orthorhombic YMoAlC (No. 62)
functional: r2SCAN meta-GGA
volume: 16.2 Å³ per atom

scheelite-type scandium orthovanadate
functional: r2SCAN meta-GGA
volume: 10.4 Å³ per atom
measured: ScVO4 (I41/amd): volume 11.72 Å³/atom (diffraction)

monoclinic TaRh₃Ge₃ (No. 6)
functional: r2SCAN meta-GGA
volume: 15.5 Å³ per atom

monoclinic Nb₂Te₃ (No. 12)
functional: r2SCAN+rVV10
volume: 24.8 Å³ per atom

tetragonal magnesium telluride (No. 131)
functional: r2SCAN+rVV10
volume: 34.4 Å³ per atom
measured: MgTe (P63mc): volume 32.42 Å³/atom (diffraction)

monoclinic ZrNiCu₂ (No. 14)
functional: r2SCAN meta-GGA
volume: 13.8 Å³ per atom

trigonal NiCoMnMo₄B₇N₇Se₂S₆Cl₆ (No. 143)
functional: r2SCAN+rVV10
volume: 16.4 Å³ per atom

triclinic AuGaSiF₆ (No. 1)
functional: r2SCAN meta-GGA
volume: 15.7 Å³ per atom